{"formula": "HfTiSi2O8", "sg": "C222", "case": "-0.75% strain applied along the [010] axis", "xc": "DFT-PBEsol", "remark": "without LO-TO splitting", "highest phonon wavenumber at q = 0 (without LO–TO splitting) [cm-1]": 890}
{"formula": "Ge2Y2S5", "sg": "P-3m1", "xc": "rVV10", "remark": "without LO-TO splitting", "highest phonon wavenumber at q = 0 (without LO–TO splitting) [cm-1]": 296}
{"formula": "CuSnBi", "sg": "P63mc", "xc": "PET-OMAD-S (machine-learned potential)", "remark": "without LO-TO splitting", "highest phonon wavenumber at q = 0 (without LO–TO splitting) [cm-1]": 163}
{"formula": "In5As4Sb", "sg": "R3m", "case": "under an applied pressure of 0.5 GPa", "xc": "PET-OMAD-S (machine-learned potential)", "remark": "without LO-TO splitting", "highest phonon wavenumber at q = 0 (without LO–TO splitting) [cm-1]": 219}
{"formula": "TlSiS3", "sg": "P-31m", "case": "(0001) biaxial strain, ε = +1.5%", "xc": "r²SCAN+D3(BJ)", "remark": "without LO-TO splitting", "highest phonon wavenumber at q = 0 (without LO–TO splitting) [cm-1]": 527}
{"formula": "Pd2In3", "sg": "P-3m1", "case": "-1% strain applied along the [11-20] axis", "xc": "hybrid DFT (HSE06)", "remark": "doubtful: differences from other cells or methods may come from unequal k-meshes, smearings or other settings; without LO-TO splitting", "highest phonon wavenumber at q = 0 (without LO–TO splitting) [cm-1]": 184}
{"formula": "ZrPdAuSn", "sg": "F-43m", "xc": "PET-MAD-S 1.6 (machine-learned potential)", "remark": "without LO-TO splitting", "highest phonon wavenumber at q = 0 (without LO–TO splitting) [cm-1]": 139}
{"formula": "montroydite (HgO)", "sg": "Pnma", "xc": "HSE06+D3", "remark": "without LO-TO splitting", "highest phonon wavenumber at q = 0 (without LO–TO splitting) [cm-1]": 620}
{"formula": "Ni2AuSn2", "sg": "P3m1", "xc": "BLYP", "remark": "without LO-TO splitting", "highest phonon wavenumber at q = 0 (without LO–TO splitting) [cm-1]": 196}
{"formula": "Cd5SSe4", "sg": "I-4", "xc": "DFT-PBEsol", "remark": "without LO-TO splitting", "highest phonon wavenumber at q = 0 (without LO–TO splitting) [cm-1]": 265}
{"formula": "HfNbNi", "sg": "Ima2", "xc": "SevenNet-0 (machine-learned potential)", "remark": "without LO-TO splitting", "highest phonon wavenumber at q = 0 (without LO–TO splitting) [cm-1]": 243}
{"formula": "Mg2In3", "sg": "R-3m", "xc": "AM05", "remark": "without LO-TO splitting", "highest phonon wavenumber at q = 0 (without LO–TO splitting) [cm-1]": 234}
{"formula": "V2Pd", "sg": "P4/nmm", "case": "under an applied pressure of 2 GPa", "xc": "DFT (r2SCAN)", "remark": "without LO-TO splitting", "highest phonon wavenumber at q = 0 (without LO–TO splitting) [cm-1]": 338}
{"formula": "Ta4Cr3", "sg": "P6/mmm", "case": "+1.2% strain applied along the [0001] axis", "xc": "PET-OMat-S (machine-learned potential)", "remark": "without LO-TO splitting", "highest phonon wavenumber at q = 0 (without LO–TO splitting) [cm-1]": 316}
{"formula": "Ni2AuCd", "sg": "P4/mmm", "case": "-0.5% strain applied along the [100] axis", "xc": "DFT-PBEsol", "remark": "without LO-TO splitting", "highest phonon wavenumber at q = 0 (without LO–TO splitting) [cm-1]": 231}
{"formula": "HfVC", "sg": "Fmmm", "xc": "PET-OMat-S (machine-learned potential)", "remark": "without LO-TO splitting", "highest phonon wavenumber at q = 0 (without LO–TO splitting) [cm-1]": 550}
{"formula": "Ta3Au", "sg": "Cmmm", "xc": "DFT-PBEsol", "remark": "without LO-TO splitting", "highest phonon wavenumber at q = 0 (without LO–TO splitting) [cm-1]": 171}
{"formula": "NiAuCu2", "sg": "R3m", "xc": "DFT (r2SCAN)", "remark": "without LO-TO splitting", "highest phonon wavenumber at q = 0 (without LO–TO splitting) [cm-1]": 263}
{"formula": "Cd3Zn2S4Se", "sg": "R3m", "case": "-0.5% uniaxial strain along [11-20]", "xc": "hybrid DFT (HSE06)", "remark": "without LO-TO splitting", "highest phonon wavenumber at q = 0 (without LO–TO splitting) [cm-1]": 331}
{"formula": "CoMoN2", "sg": "P63mc", "xc": "DFT-PBEsol", "remark": "without LO-TO splitting", "highest phonon wavenumber at q = 0 (without LO–TO splitting) [cm-1]": 800}
{"formula": "SrGaP", "sg": "P4/nmm", "xc": "DFT-PBEsol", "remark": "without LO-TO splitting", "highest phonon wavenumber at q = 0 (without LO–TO splitting) [cm-1]": 360}
{"formula": "Hg3SSe2", "sg": "P3m1", "xc": "DFT (r2SCAN)", "remark": "without LO-TO splitting", "highest phonon wavenumber at q = 0 (without LO–TO splitting) [cm-1]": 264}
{"formula": "MgGeSe2", "sg": "R-3m", "xc": "DFT-PBEsol", "remark": "without LO-TO splitting", "highest phonon wavenumber at q = 0 (without LO–TO splitting) [cm-1]": 243}
{"formula": "VCoGe", "sg": "F-43m", "xc": "DFT (r2SCAN)", "remark": "without LO-TO splitting", "highest phonon wavenumber at q = 0 (without LO–TO splitting) [cm-1]": 302}
{"formula": "Sc2Co3Al", "sg": "R-3m", "xc": "PET-OMat-S (machine-learned potential)", "remark": "without LO-TO splitting", "highest phonon wavenumber at q = 0 (without LO–TO splitting) [cm-1]": 430}
{"formula": "HfZrAg2", "sg": "P4mm", "xc": "hybrid DFT (HSE06)", "remark": "without LO-TO splitting", "highest phonon wavenumber at q = 0 (without LO–TO splitting) [cm-1]": 199}
{"formula": "Ga2BNP2", "sg": "Cm", "xc": "PET-MAD-S 1.6 (machine-learned potential)", "remark": "without LO-TO splitting", "highest phonon wavenumber at q = 0 (without LO–TO splitting) [cm-1]": 868}
{"formula": "fergusonite LaNbO4", "sg": "C2/c", "case": "+1.6% uniaxial strain along [001], other dimensions held", "xc": "DFT (r2SCAN)", "remark": "without LO-TO splitting", "highest phonon wavenumber at q = 0 (without LO–TO splitting) [cm-1]": 800, "measured": "LaNbO4 (C2/c): highest zone-centre phonon = 803 cm⁻¹ (at room temperature, by Raman spectroscopy, on a polycrystal)"}
{"formula": "BaSr2MgSi2O8", "sg": "P-3m1", "case": "keeping the BaCa2MgSi2O8 lattice", "xc": "hybrid DFT (HSE06)", "remark": "without LO-TO splitting", "highest phonon wavenumber at q = 0 (without LO–TO splitting) [cm-1]": 1069}
{"formula": "2H-MoTe2", "sg": "P63/mmc", "case": "+1% strain applied along the [0001] axis", "xc": "r²SCAN+rVV10", "remark": "without LO-TO splitting", "highest phonon wavenumber at q = 0 (without LO–TO splitting) [cm-1]": 293, "measured": "unstrained MoTe2 (P63/mmc): highest zone-centre phonon = 290 cm⁻¹ (micro-Raman)"}
{"formula": "Rb2HgBr3Cl", "sg": "Cm", "xc": "hybrid DFT (HSE06)", "remark": "without LO-TO splitting", "highest phonon wavenumber at q = 0 (without LO–TO splitting) [cm-1]": 278}
{"formula": "Au2C", "sg": "P63/mmc", "xc": "hybrid DFT (HSE06)", "remark": "without LO-TO splitting", "highest phonon wavenumber at q = 0 (without LO–TO splitting) [cm-1]": 254}